DFT results

At the HSE06 hybrid DFT level, chalcopyrite cadmium germanium phosphide [I4̄2d] (remark: of the electrons alone, at long wavelengths) shows a refractive index of 3.14 and a birefringence of 0.0155. As measured, CdGeP2 (I-42d) has a refractive index of 3.15 (chalcopyrite, at 10600 nm) and a size of the birefringence of 0.0551 (at 850 nm, optically positive, prism).